When LiVO2(OH)2 (C2) is calculated with HSE06, the calculated lowest direct bandgap is 4.93 eV.
We ran HSE06 on Ca2SeS (P3m1, no. 156) and found that its calculated lowest direct bandgap is 3.58 eV and its calculated E_gap with SO coupling is 2.51 eV.
We ran r2SCAN on BaTiF6 (R-3, no. 148) and found that its calculated lowest direct bandgap is 5.31 eV.
We ran HSE06 on RbSbO3 (P6322) and found that its calculated lowest direct bandgap is 4.73 eV and its calculated E_gap with SO coupling is 4.58 eV.
When Rh2Mo3O12 (Pbcn, no. 60) is calculated with HSE06, the calculated lowest direct bandgap is 3.01 eV.
We ran HSE06 on MgCdAlSi2N5 (P21, no. 4) and found that its calculated lowest direct bandgap is 4.28 eV, its calculated E_gap with SO coupling is 3.86 eV, its crystal density is 4.36 g cm⁻³ and its energy relative to competing phases is 62 meV atom⁻¹.
We ran HSE06 on RbNaGe2O5 (Pna21) and found that its calculated lowest direct bandgap is 4.83 eV, its crystal density is 3.78 g cm⁻³ and its energy relative to competing phases is 3 meV atom⁻¹.
When ZnAu2SiTe4 (P-4) is calculated with HSE06, the calculated lowest direct bandgap is 2.49 eV, the calculated E_gap with SO coupling is 2.32 eV and the crystal density is 5.24 g cm⁻³.
When La4Si4O13 (P-1, no. 2) is calculated with r2SCAN, the calculated lowest direct bandgap is 4.44 eV.
When γ-Si3N4 (Fd-3m) is calculated with HSE06, the calculated lowest direct bandgap is 4.80 eV. Experimentally, it has a band gap of 4.85 eV (powder, soft X-ray emission and absorption).
When GeSiS4 (I-4, no. 82) is calculated with r²SCANh, the calculated lowest direct bandgap is 3.74 eV, the calculated E_gap with SO coupling is 3.52 eV, the crystal density is 2.73 g cm⁻³ and the energy relative to competing phases is 14 meV atom⁻¹.
We ran HSE06 on NaTaW2MoO12 (C2/c, no. 15) and found that its calculated lowest direct bandgap is 4.25 eV, its crystal density is 5.19 g cm⁻³ and its energy relative to competing phases is 42 meV atom⁻¹.
When ScAlO3 perovskite (Pnma, no. 62) is calculated with HSE06, the calculated lowest direct bandgap is 6.77 eV, the crystal density is 4.31 g cm⁻³ and the energy relative to competing phases is 26 meV atom⁻¹. Measurements on it find a density of 4.28 g/cm³ (perovskite).
When AgCuP2N4 (I-4, no. 82) is calculated with HSE06+D3, the calculated lowest direct bandgap is 4.17 eV, the calculated E_gap with SO coupling is 3.63 eV, the crystal density is 5.96 g cm⁻³ and the energy relative to competing phases is 88 meV atom⁻¹.
We ran HSE06 on InS (P-3m1, no. 164) and found that its calculated lowest direct bandgap is 1.54 eV and its calculated E_gap with SO coupling is 1.54 eV. Measurements on InS (orthorhombic, Pnnm) find a smallest direct gap of 2.58 eV (single crystal, 10 K, optical absorption). Measurements on InS (β, orthorhombic, Pnnm) find a band gap of 2.07 eV (indirect).
We ran HSE06 on BiSb3S6 (P21/m) and found that its calculated lowest direct bandgap is 1.63 eV.
When Hg2Te2O7 (C2/c, no. 15) is calculated with HSE06, the calculated lowest direct bandgap is 3.09 eV and the calculated E_gap with SO coupling is 3.04 eV.
When Gd(OH)Se (P21/m, no. 11) is calculated with HSE06, the calculated lowest direct bandgap is 3.79 eV and the calculated E_gap with SO coupling is 3.03 eV.
When Cu5Be2B5Te12 (I-4) is calculated with HSE06, the calculated lowest direct bandgap is 1.96 eV.
We ran HSE06 on K2YScSe4 (P2/m, no. 10) and found that its calculated lowest direct bandgap is 2.51 eV, its calculated E_gap with SO coupling is 2.36 eV, its crystal density is 3.96 g cm⁻³ and its energy relative to competing phases is 10 meV atom⁻¹.
When Hg(HF)2(OH)F (P21/m) is calculated with HSE06, the calculated lowest direct bandgap is 4.71 eV and the calculated E_gap with SO coupling is 4.41 eV.
When Li2Mg2Hf3N6 (P3m1, no. 156) is calculated with HSE06, the calculated lowest direct bandgap is 1.96 eV and the calculated E_gap with SO coupling is 0.91 eV.
When LiZnSnSbO6 (Pnn2, no. 34) is calculated with r²SCAN+rVV10, the calculated lowest direct bandgap is 2.76 eV.
When tetragonal Sr2MgWO6 is calculated with HSE06, the calculated lowest direct bandgap is 4.51 eV. In experiments on it, the optical gap is 3.6 eV (at room temperature, from the onset of optical absorption).
When aeschynite-type CaNb2O6 is calculated with HSE06, the calculated lowest direct bandgap is 4.66 eV and the calculated E_gap with SO coupling is 4.65 eV.
We ran HSE06 on YTaSb2O7 (C2221, no. 20) and found that its calculated lowest direct bandgap is 3.23 eV.
We ran HSE06 on In2Ga4S9 (Cmc21, no. 36) and found that its calculated lowest direct bandgap is 2.80 eV.
When Cr2SnF8 (P-1, no. 2) is calculated with HSE06, the calculated lowest direct bandgap is 3.73 eV.
We ran HSE06 on PbO (P4/nmm, no. 129) and found that its calculated lowest direct bandgap is 2.81 eV, its calculated E_gap with SO coupling is 2.55 eV, its crystal density is 8.30 g cm⁻³ and its energy relative to competing phases is -172 meV atom⁻¹. In experiments on it, the smallest direct gap is 2.84 eV (300 K, optical absorption), the band gap is 1.92 eV (α-PbO litharge, tetragonal) and the density is 9.355 g/cm³ (tetragonal).
We ran HSE06 on CrVO3 (R3c, no. 161) and found that its calculated lowest direct bandgap is 3.04 eV, its crystal density is 5.10 g cm⁻³ and its energy relative to competing phases is 8 meV atom⁻¹.
When BiAlS3 (Pm, no. 6) is calculated with HSE06, the calculated lowest direct bandgap is 3.16 eV and the calculated E_gap with SO coupling is 2.06 eV.
We ran HSE06 on SrCa2SnTe4 (Fmm2, no. 42) and found that its calculated lowest direct bandgap is 1.44 eV and its calculated E_gap with SO coupling is 1.29 eV.